With DFT-PBE, we obtain for B1 vanadium monocarbide a density of states N(E) averaged over approximately E_F ± 0.2 eV of 0.571 states/eV per atom, a Fermi velocity averaged over the Fermi surface of 4.609 10⁵ m/s, a shear modulus (VRH average) of 211.8 GPa, an E_VRH of 516.4 GPa, an elastic constant C11 of 642.9 GPa and an elastic constant C12 of 138.5 GPa. Measurements on VC (Fm-3m) find a shear modulus of 157 GPa (298 K) and a Young's modulus of 434 GPa (ceramic, 298 K, self-bonded sintered compact).
With DFT-PBEsol, we obtain for CrMnB8 in C2/m (+0.5% biaxial strain in the (001) plane) a density of states N(E) averaged over approximately E_F ± 0.2 eV of 0.187 states/eV per atom, a spin polarization near E_F of 31.84 %, a maximum local spin moment of 0.539 Bohr magnetons, an energy difference ΔE with respect to the unstrained lattice of 0.560 meV atom⁻¹ and a mean in-plane normal stress in the tension-positive convention of 2.968 GPa.
With DFT-r2SCAN, we obtain for TiTaWSi6 in P2 (+3% uniaxial strain along [001]) a density of states N(E) averaged over approximately E_F ± 0.2 eV of 0.324 states/eV per atom, an energy difference ΔE with respect to the unstrained lattice of 13.19 meV atom⁻¹ and a uniaxial normal stress (compression negative) of 9.907 GPa.
Calculations on cubic trinickel aluminide in Pm-3m, cubic (fixed Pt3Al cell) with DFT-PBEsol yield a density of states N(E) averaged over approximately E_F ± 0.2 eV of 1.133 states/eV per atom, a Fermi velocity averaged over the Fermi surface of 1.934 10⁵ m/s, a spin polarization near E_F of -63.38 % and a maximum local spin moment of 0.311 Bohr magnetons. In experiments on unstrained Ni3Al (cubic Cu3Au type (L1_2), Pm-3m), the ordered moment is 0.075 μB (for Ni, magnetisation).
With DFT-PBE, we obtain for Sr2MnCoO6 in P4/mmm a density of states N(E) averaged over approximately E_F ± 0.2 eV of 0.603 states/eV per atom, a spin polarization near E_F of 3.39 % and a maximum local spin moment of 2.543 Bohr magnetons.
With DFT-r2SCAN, we obtain for tetragonal BaAl2PbO6 in P4/mmm, tetragonal (under 1.5 GPa) a density of states N(E) averaged over approximately E_F ± 0.2 eV of 0.446 states/eV per atom.
With r2SCAN+rVV10, we obtain for NbMoS4 in R3m a density of states N(E) averaged over approximately E_F ± 0.2 eV of 0.404 states/eV per atom.
With DFT-PBEsol, we obtain for orthorhombic MnCoPtNi in Pmmm, orthorhombic (remark: doubtful) a density of states N(E) averaged over approximately E_F ± 0.2 eV of 1.265 states/eV per atom and a spin polarization near E_F of 16.42 %.
With optB88-vdW, we obtain for orthorhombic ZrNbTi2Si4 in Cmmm, orthorhombic a density of states N(E) averaged over approximately E_F ± 0.2 eV of 0.577 states/eV per atom.
Calculations on B2 CoAl in Pm-3m with DFT (LDA) yield a density of states N(E) averaged over approximately E_F ± 0.2 eV of 0.514 states/eV per atom and a Fermi velocity averaged over the Fermi surface of 3.058 10⁵ m/s.
With DFT-r2SCAN, we obtain for rhombohedral ordered Sn0.5Ge0.25Si0.25 in R3m, rhombohedral a density of states N(E) averaged over approximately E_F ± 0.2 eV of 0.138 states/eV per atom.
With DFT-PBEsol, we obtain for CSi2 in P3m1 a density of states N(E) averaged over approximately E_F ± 0.2 eV of 0.191 states/eV per atom.
With vdW-DF, we obtain for cubic PdCuNiSn in F-43m, cubic (under 5 GPa) a density of states N(E) averaged over approximately E_F ± 0.2 eV of 0.555 states/eV per atom and a Fermi velocity averaged over the Fermi surface of 6.395 10⁵ m/s.
Calculations on hexagonal TaInS2 in P-6m2, hexagonal (uniaxial strain ∥ [1-100]: +0.5%) with r2SCAN+SOC yield a density of states N(E) averaged over approximately E_F ± 0.2 eV of 0.303 states/eV per atom and a Fermi velocity averaged over the Fermi surface of 5.323 10⁵ m/s.
With DFT (LDA), we obtain for CoAs in Pnma a density of states N(E) averaged over approximately E_F ± 0.2 eV of 0.630 states/eV per atom.
Calculations on orthorhombic FeCoNi2 in Pmma, orthorhombic (+1.6% (001) biaxial strain) with DFT-PBE yield a density of states N(E) averaged over approximately E_F ± 0.2 eV of 0.714 states/eV per atom, a spin polarization near E_F of -54.27 % and a maximum local spin moment of 2.754 Bohr magnetons.
Calculations on anatase iridium dioxide in I41/amd, tetragonal with optB88-vdW yield a density of states N(E) averaged over approximately E_F ± 0.2 eV of 0.597 states/eV per atom, a shear modulus (VRH average) of 72.84 GPa, an E_VRH of 196.1 GPa, an energy relative to the rutile phase of 344.3 meV atom⁻¹, a Poisson's ratio from the Hill-averaged bulk and shear moduli of 0.346 and an isotropic aggregate V_P of 5.535 km/s.
Calculations on hexagonal niobium phosphide in P-6m2, hexagonal with revPBE yield a density of states N(E) averaged over approximately E_F ± 0.2 eV of 0.270 states/eV per atom.
With DFT-PBEsol, we obtain for orthorhombic Hf2ZrV in Imm2, orthorhombic (+0.5% (001) biaxial strain) a density of states N(E) averaged over approximately E_F ± 0.2 eV of 1.372 states/eV per atom, a Fermi velocity averaged over the Fermi surface of 2.242 10⁵ m/s, a spin polarization near E_F of -34.53 % and a maximum local spin moment of 1.895 Bohr magnetons.
Calculations on L11 NiCu in R-3m with revTPSS (remark: doubtful) yield a density of states N(E) averaged over approximately E_F ± 0.2 eV of 0.905 states/eV per atom.
Calculations on TaMoS2Se2 in P-6m2 with PBE+D3(BJ) (remark: doubtful: the average over energy may be far from the value at the Fermi level itself, and can even change the other way) yield a density of states N(E) averaged over approximately E_F ± 0.2 eV of 0.441 states/eV per atom.
With DFT-r2SCAN, we obtain for orthorhombic LiNi3Cu3Sn in Amm2, orthorhombic (-0.8% (100) biaxial strain) a density of states N(E) averaged over approximately E_F ± 0.2 eV of 0.467 states/eV per atom, an energy difference ΔE with respect to the unstrained lattice of 1.413 meV atom⁻¹ and a mean in-plane normal stress in the tension-positive convention of -2.254 GPa.
Calculations on isoferroplatinum (FePt3) with DFT-r2SCAN (remark: not the ground state) yield a density of states N(E) averaged over approximately E_F ± 0.2 eV of 0.768 states/eV per atom, a spin polarization near E_F of -21.40 % and a maximum local spin moment of 3.523 Bohr magnetons. Measurements on it find an ordered moment of 3.3 μB (Cu3Au type, for Fe, atomically ordered, neutron diffraction).
Calculations on tetragonal Ga2SbPAs2 in I-4m2, tetragonal with PW91 yield a density of states N(E) averaged over approximately E_F ± 0.2 eV of 0.415 states/eV per atom.